Calculations on Nb2MnFeIr2Al2 [P-4m2] with LDA yield an elastic tensor component C13 of 197.8 GPa, an elastic tensor component C33 of 356.4 GPa, an elastic tensor component C44 of 113.8 GPa, a highest spin moment of any atom of 1.027 μB, an E_MAE (easy axis > 0) of -0.028 meV/atom and a uniaxial magnetocrystalline anisotropy constant Ku (positive for easy axis) of -0.333 MJ/m³. With TM, we obtain for GePtO4 [I4_1md, #109] an average volume per atom of 10.3 Å3/atom. Calculations on Nb5S2 [I4/mmm, #139] with rVV10 yield an elastic tensor component C33 of 87.51 GPa, an elastic tensor component C44 of 19.13 GPa, an isotropic Poisson ratio (VRH) of 0.303, a longitudinal sound velocity vl (polycrystalline) of 4.664 km/s, a transverse sound velocity vt of the polycrystalline aggregate of 2.478 km/s and an elastic Debye temperature θD of 314.9 K. Calculations on perovskite KYbF3 with HLE17 (remark: doubtful) yield a hole effective mass mh* harmonically averaged over directions of 4.410 m_e. Calculations on AgCu2AsSe4 [P-42m, #111] with optB88-vdW yield a calculated VBM–CBM gap of 0.00 eV. With AM05, we obtain for CsCl-type CoGa (under biaxial strain of +1.5% in the (111) plane, other dimensions fixed) a calculated VBM–CBM gap of 0.00 eV. Calculations on TaTi2 [Fd-3m, #227] with PBEsol yield a ΔHf of 0.20 eV/atom. With PBEsol, we obtain for V4InAlC2 [P-6m2, #187] an average volume per atom of 12.4 Å3/atom. Calculations on Ba2SrLu4O9 [R32] with HSE06 yield a calculated smallest direct gap of 4.653 eV. Calculations on InAl4Sb2As3 [I-4m2, #119] with PBEsol yield an average volume per atom of 26.3 Å3/atom. With PBEsol, we obtain for CeAu6Si2 [P4/mmm, #123] a magnetization M of 0.08 Bohr magnetons per atom. Calculations on ZnS [P6_3mc, #186] with HSE06 yield a calculated VBM–CBM gap of 3.40 eV. Experimentally, ZnS (phase not stated) has a band gap of 3.6 eV (bulk). With r2SCAN+D3(BJ), we obtain for skippenite (Bi2Se2Te) [R-3m, #166] (+2.4% strain applied along the [0001] axis) a calculated smallest direct gap of 1.120 eV. When unstrained Bi2Se2Te (alloy, R-3m) is measured, the band gap is 0.25 eV (ARPES at 10-80 K). With PBEsol, we obtain for wurtzite InN [P63mc] (+2.25% biaxial strain in the (0001) plane, other dimensions held) a ⟨σ∥⟩ (tension positive) of 6.507 GPa. With vdW-DF-C09, we obtain for Bi2Sb2S3 [R-3m, #166] an average volume per atom of 27.0 Å3/atom. With r2SCANh, we obtain for rhombohedral LaGaO3 [R-3c, #167] (under +5.4% shear between [0001] and [1-100]) a calculated smallest direct gap of 5.401 eV. As measured, unstrained LaGaO3 (Pnma) has a band gap of 4.4 eV. Calculations on K2PbCd2Te4 [C2/m, #12] (+2% strain applied along the [100] axis) with HSE06 yield an a of 17.63 Å, a b-axis lattice constant of 4.613 Å, a lattice parameter c of 8.651 Å, a density of 5.139 g/cm3, an average nearest-neighbor distance of 3.050 Å and a shortest Pb–neighbor distance in the first coordination shell of 3.269 Å. With HSE06, we obtain for RbKLiP [P6_3mc, #186] an average volume per atom of 31.3 Å3/atom. Calculations on Ca3Fe2O5Cl2 [I4/mmm, #139] with PBEsol yield a magnetization M of 0.53 Bohr magnetons per atom. With r²SCAN, we obtain for RhAgIr6 [P4/mmm, #123] a DOS near EF (about ±0.2 eV) of 1.218 states/eV per atom, a Hill-averaged shear modulus GH of 154.1 GPa, an E_Hill of 397.7 GPa, an elastic tensor component C11 of 491.6 GPa, an elastic tensor component C12 of 225.6 GPa and an elastic tensor component C13 of 235.3 GPa. With r²SCAN, we obtain for Lu3IrO6 [R-3] a conduction-band effective mass of 2.71 m_e. Calculations on AgNi2IO6 [R3, #146] with HISS (remark: not the ground state) yield a magnetization M of 0.40 Bohr magnetons per atom. With HSE06, we obtain for CaAl2Te4 [I422] a ΔHf of -0.91 eV/atom. With sX-LDA, we obtain for Zn8S5Se2Te [P3m1, #156] a calculated VBM–CBM gap of 0.80 eV. With PBEsol, we obtain for Ti3ZrBi2P2 [P-3m1, #164] (P3m1 ordering, 4% unlike pairs) a K0 of 115 GPa. Calculations on Mn14FeCo [P4/mmm, #123] with MACE-MPA-0 (machine-learned potential) yield a ΔHf of -0.02 eV/atom. Calculations on ZrCrSb [Pnma, #62] (-0.8% strain applied along the [010] axis) with PBEsol yield a highest spin moment of any atom of 2.486 μB, a strain-induced change in total energy of 0.437 meV/atom and a σ (uniaxial, tension positive) of -0.928 GPa. Calculations on FeSbP [Pmn2_1, #31] (cell parameters taken from RuSbP) with rSCAN yield a DOS near EF (about ±0.2 eV) of 0.251 states/eV per atom. Calculations on HfFe2In [P4/mmm, #123] with r²SCAN yield a magnetization M of 1.04 Bohr magnetons per atom. With GFN1-xTB (tight binding), we obtain for WMo3S2Se6 [P3m1, #156] (remark: doubtful: it relaxed to a cell whose proportions differ from the given one's by over 8%) a calculated smallest direct gap of 0.813 eV. With r2SCAN+D3(BJ), we obtain for InB3N2As2 [Pmm2] an average volume per atom of 15.1 Å3/atom. Calculations on C2N2S2Se [Pnma, #62] (under an applied pressure of 1.5 GPa) with LDA yield a hole effective mass mh* harmonically averaged over directions of 1.918 m_e.